Within r2SCAN+rVV10, Tl2DyCl5 in Pnma, #62 is found to have a volume of 26.9 Å³ per atom.
Within optB86b-vdW, ZrAu in Cmcm, #63 is found to have a volume of 20.1 Å³ per atom.
Within r2SCAN+U, SnVO4 in I41md, #109 is found to have a volume of 11.0 Å³ per atom.
Within r2SCAN+rVV10, Li2SiSe3 in Cc is found to have a volume of 22.5 Å³ per atom.
Within r2SCAN, Fe2Co3Ga in P-3m1, #164 is found to have a volume of 11.4 Å³ per atom.
Within r2SCAN, Ca3Rh2Bi3 in Cmcm, #63 is found to have a volume of 25.5 Å³ per atom.
Ba2MnS3 in Pnma was studied in r2SCAN, where its volume equals 27.4 Å³ per atom. When it is measured, the volume is 26.93 Å³/atom (diffraction).
Within r2SCAN, Pt4Si in P4/nmm, #129 is found to have a volume of 15.4 Å³ per atom.
Within r2SCAN, TlLaSe2 in R-3m, #166 is found to have a volume of 32.4 Å³ per atom.
Within r2SCAN, LiGdCuTe4 in Pmm2 is found to have a volume of 28.2 Å³ per atom.
In4Sn3O12 in P-1, #2 was studied in HSE06, where its volume equals 12.1 Å³ per atom.
Ta2Fe3Ge in P63/mmc was studied in r2SCAN, where its volume equals 13.6 Å³ per atom.